Calculated properties

compound & symmetry & system & experiment & theory & result \\
\hline
orthorhombic molybdenum sulfide selenide (MoSeS) & Pmma & - & - & r²SCAN & density 5.62 g cm⁻³; formation energy with respect to competing phases 1 meV per atom; cohesive energy 4.57 eV per atom \\
tetragonal W₇As₂(001) slab & I4/mmm & - & - & r²SCAN & E_surf 0.13 J m⁻² \\
PbBiO2Cl & Cmcm & - & optical gap 2.45 eV (at an unstated temperature, by diffuse reflectance, on a powder) & HSE06 & calculated bandgap energy 3.08 eV \\
tulameenite (CuPt₂Fe) & - & - & - & r²SCAN & B0 221 GPa \\
triclinic Ir₂₀Y₂₃ & P1̄ & - & - & r²SCAN & elongation of the equilibrium crystal shape 1.02; degree of flatness of the equilibrium particle shape 1.03; area fraction of the dominant facet family in the Wulff shape 10 %; Wulff-averaged surface energy 1.43 J m⁻²; formation energy of a 5 nm nanoparticle -0.614 eV per atom; particle sphericity from the Wulff construction 0.95 \\
cubic Ir₇Mg₄As₆(111) slab & Im3̄m & - & - & r²SCAN & r2SCAN molecular adsorption energy of CH₄ -0.10 eV \\
GaOF & Pmmn & - & - & r²SCAN+rVV10 & volume per atom 10.6 Å3/atom \\
Ca2LaGeS4Cl3 & Cmc21 & - & - & r²SCAN & calculated bandgap energy 2.85 eV \\
cubic arsenic trisulfide (As₂S₃) & Ia3̄ & - & As2S3 (amorphous): optical gap 2.5 eV (absorption energy) & HSE06 & calculated bandgap energy 2.48 eV \\
tetragonal Os₁₀Ta₃Hf₂Sc₅(103) slab & I4/mmm & - & - & r²SCAN & E_surf 3.06 J m⁻² \\
BeZnSi2As4 & P2221 & - & - & r²SCAN & density 4.42 g cm⁻³; formation energy with respect to competing phases 15 meV per atom; cohesive energy 3.53 eV per atom \\
tetragonal MnMg₂O₄ & P4₁22 & - & - & HSE06 & calculated lowest direct bandgap 4.29 eV \\
tetragonal titanium dioxide (TiO₂) & I4/mmm & - & TiO2 (P42/mnm): volume 10.40 Å³/atom (diffraction) & HSE06 & volume per atom 11.8 Å3/atom \\
rhombohedral V₂Al₆ScBe₂CsO₁₈ & R3̄m & compare: mixture & - & PBEsol & volume calculated with the PBEsol functional 11.48 Å3/atom; energy of formation ΔEf (GGA-PBEsol) -2.885 eV per atom \\
Hf2N2Te & Immm & - & - & HSEsol & calculated lowest direct bandgap 1.53 eV; calculated band gap with SOC 1.28 eV; density 9.09 g cm⁻³; formation energy with respect to competing phases 19 meV per atom \\
Magnéli phase tetravanadium heptoxide(011) slab & - & - & - & r²SCAN & E_surf 1.06 J m⁻² \\
monoclinic PbAs₂O₆ & C2/c & - & - & HSE06 & n-type Fermi surface complexity factor Nv*K* from HSE06 1.1; effective mass m* of electrons along the axis of smallest mass from the HSE06 hybrid functional 0.47 m₀; HSE06 electron effective mass along the heaviest direction 1.32 m₀; min[E_CB2(k) − E_CB1(k)] for k near the CBM (HSE06) 0.24 eV; assured electron complexity factor (HSE06) 1.1; assured electron density-of-states effective mass (HSE06) 0.72 m₀ \\
rhombohedral strontium metatantalate (SrTa₂O₆) & R32 & ion: Cu, by: interstitial, directions: 1 & - & HSE06 (on a learned potential's structures, which DFT didn't relax again where its forces were small, with any size correction from that potential's own relaxations, and in HSE06's lattice) & Em (Cu_i, lowest-barrier path, HSE06) 3.74 eV \\
orthorhombic W₄V₅S & Cmcm & - & - & r²SCAN & E_f -0.29 eV per atom \\
monoclinic MgCsSiTe₃ & C2/m & - & - & HSE06 & calculated lowest direct bandgap 2.64 eV; calculated band gap with SOC 2.54 eV \\
PbZrO3 & Amm2 & start: r²SCAN, carriers: electrons & - & G0W0@r²SCAN & smallest principal electron effective mass (G₀W₀) 0.35 m₀; electron effective mass m* from one-shot GW along the axis of largest mass 0.49 m₀; assured electron density-of-states effective mass (G0W0) 0.66 m₀; electron complexity factor (G0W0) 2.1; assured Nv*K* for electrons from one-shot GW 2.1 \\
triclinic Zr₂Y₅BCl₁₂ & P1̄ & - & - & r²SCAN+rVV10 & E_f -2.19 eV per atom \\
rhombohedral Zr₂CoN₂Se₂(0001) slab & R3̄m & - & - & r²SCAN & ionization energy 4.65 eV \\
Nb9Ga4C8 & R-3m & - & - & r²SCAN & volume per atom 13.0 Å3/atom \\
Pd3Ga7 & Im-3m & - & - & r²SCAN & volume per atom 16.9 Å3/atom \\
tetragonal carbon dioxide (CO₂) & I4̄2d & - & CO2 (Pa-3): volume 14.82 Å³/atom (150 K, diffraction) & r²SCAN+rVV10 & volume per atom 7.5 Å3/atom \\
LiBaMgAlGeN4 & I-4 & site: Ba1 & - & an estimate of Ce³⁺'s light (r²SCAN+U ΔSCF and a learned potential's force constants) & predicted Stokes shift ΔS of the Ce³⁺ activator 0.15 eV; estimated FWHM of each of the two Ce³⁺ emission bands at 300 K 160 meV \\
EuHg7Zn8Se8S8 & R3m & (11-20) surface & - & r²SCAN+rVV10 & E_surf 0.44 J m⁻² \\
AgCuMgSiTe3Se & P1 & - & - & r²SCAN+rVV10 & total magnetic moment per atom 0.00 μ_B/atom \\
Rh & Fm-3m & - & density 12.41 g/cm³ (at STP), cohesive energy 5.77 eV per atom (heat of sublimation) & r²SCAN & density 12.46 g cm⁻³; formation energy with respect to competing phases 0 meV per atom; cohesive energy 5.44 eV per atom; density of states at the Fermi level 1.24 per eV per atom \\
tetragonal CdCuAgSiSe₄(102) slab & I4̄ & - & - & r²SCAN & E_surf 0.40 J m⁻² \\
orthorhombic Ru₃As₂P & Pnma & - & - & PBEsol & total magnetic moment per atom 0.00 μ_B/atom \\